Calculated properties

Ta4NiIr7 (C2/m), -2% biaxial strain in the (001) plane / PET-OMat-S (machine-learned potential) / volume 15 Å³ per atom
hexagonal Au3Pt2Sr (P6/mmm, hexagonal) / HSE06 / volume 20 Å³ per atom
monoclinic LaO3Y (C2/m, monoclinic) / vdW-DF2 / volume 16 Å³ per atom
Ag2ZnSiO4 (Pc), -0.5% uniaxial strain along [001] / SG4 / volume 13 Å³ per atom [experiment: unstrained Ag2ZnSiO4 (Pc): volume = 12.98 Å³/atom (diffraction)]
tetragonal GaMgPt2 (P4/mmm, tetragonal) / AM05 / volume 15 Å³ per atom
FeNiF6 (R-3) / r²SCAN / volume 12 Å³ per atom
tetragonal La2MgY (P4/mmm, tetragonal) / r²SCAN / volume 33 Å³ per atom
BN (F-43m), +0.5% biaxial strain in the (111) plane / GFN1-xTB (tight binding) / volume 6 Å³ per atom [experiment: unstrained BN (F-43m): volume = 5.91 Å³/atom (diffraction)]
tetragonal AlLiS2 (I-42d, tetragonal) / r²SCAN+rVV10 / volume 20 Å³ per atom
rhombohedral F (R-3m, rhombohedral), at 1.5 GPa / r²SCAN+D3(BJ) (remark: doubtful) / volume 13 Å³ per atom
tetragonal Nb2Ni2Y (I4/mmm, tetragonal) / HSE06 / volume 18 Å³ per atom
tetragonal GeMg2PbSb4 (I-4, tetragonal) / HSE06 / volume 34 Å³ per atom
trigonal Hg4S3Se3Zn2 (P3m1, trigonal) / PET-OMAD-S (machine-learned potential) / volume 25 Å³ per atom
monoclinic Pb5Si3 (Cm, monoclinic) / PET-OMAD-S (machine-learned potential) / volume 32 Å³ per atom
Zr4InGeN2 (P-6m2) / GGA-PBEsol / volume 16 Å³ per atom
orthorhombic O5Ta2 (Cmmm, orthorhombic) / r²SCAN / volume 14 Å³ per atom [experiment: O5Ta2 (Pmmm): volume = 12.73 Å³/atom (diffraction)]